We ran SevenNet-0 (machine-learned potential) on Sr3ScPt4 [P4/mmm] and found that its C44 is 13.23 GPa, its ν (Hill average) is 0.374, its longitudinal sound velocity vl (polycrystalline) is 2.868 km s⁻¹, its transverse wave speed cT in a polycrystalline solid is 1.288 km s⁻¹ and its elastic-constant Debye temperature TD is 151.1 K.

When HgBe4S5 [I-4, No. 82] is calculated with SevenNet-0 (machine-learned potential), the formation enthalpy is -0.83 eV per atom.

When MnFeGe2 [P4/mmm] (-2.25% biaxial strain in the (100) plane) is calculated with PBEsol+SOC, the magnetic moment is 0.16 Bohr magnetons per atom.

When Mn2CoGe [F-43m, No. 216] (pressurized to 4 GPa) is calculated with mBEEF (remark: doubtful: the run may have ended in a false, metastable or unconverged electronic or spin state), the magnetic moment is 1.99 Bohr magnetons per atom. In the lab, Mn2CoGe (F-43m) at ambient pressure shows a saturation moment per atom of 0.7475 μB (polycrystal, 5 K, SQUID).

We ran r²SCAN on Zr3Hf2TiGe2P [Amm2, No. 38] (Amm2 site ordering, fraction of unlike pairs = 33%) and found that its formation enthalpy is -0.95 eV per atom.

We ran r²SCAN on AuLi2 [I4_1/amd, No. 141] and found that its volume is 15.2 Å³ per atom.

When Pd2Au2Sn [P3m1, No. 156] is calculated with MACE-MPA-0 (machine-learned potential) (remark: without LO-TO splitting), the highest Γ-point phonon frequency is 169 cm^-1.

We ran PET-OMat-S (machine-learned potential) on Fe3Al5 [P4/mmm, No. 123] and found that its formation enthalpy is -0.36 eV per atom.

We ran HSE06+BSE on GaVO4 [Cmcm] (-0.75% uniaxial strain along [100]) and found that its ground-state direct-exciton binding energy is 1.103 eV, its energy of the lowest optically active exciton is 3.973 eV and its refractive index n at 589 nm with electron-hole interaction is 2.150.

When BaCaTa2O6 [P4/mmm, No. 123] is calculated with MACE-MPA-0 (machine-learned potential), the softest optical mode frequency at q = 0 (negative if unstable) is -112.6 cm^-1.

When Pd2Zn3 [P-3m1, No. 164] ((0001) biaxial strain, ε = +2%) is calculated with r²SCAN, the mean density of states in a window of roughly ±0.2 eV centred on EF is 0.346 states/eV per atom, the elastic strain energy is 7.097 meV per atom and the mean biaxial stress (tension positive) is 3.715 GPa.

When PtCoNi [P3m1, No. 156] is calculated with PBEsol, the mean density of states in a window of roughly ±0.2 eV centred on EF is 1.110 states/eV per atom, the spin polarization near the Fermi level is -65.53 % and the largest local spin magnetic moment μ_spin is 1.911 μB.

We ran PBEsol on InGeP [P3m1, No. 156] and found that its GH is 35.97 GPa, its VRH-averaged elastic modulus E is 91.06 GPa, its C11 is 116.9 GPa, its C12 is 39.58 GPa, its C13 is 33.63 GPa and its C33 is 136.0 GPa.

We ran r²SCAN on Hf3VCo4 [P4/mmm, No. 123] (remark: doubtful) and found that its formation enthalpy is -0.32 eV per atom.

When W2CoPd2Si4 [P3m1] is calculated with SOGGA11, the mean density of states in a window of roughly ±0.2 eV centred on EF is 0.652 states/eV per atom.

We ran WC on Li9NTe3 [Pm-3m, No. 221] and found that its conduction-band effective mass is 0.31 m_0.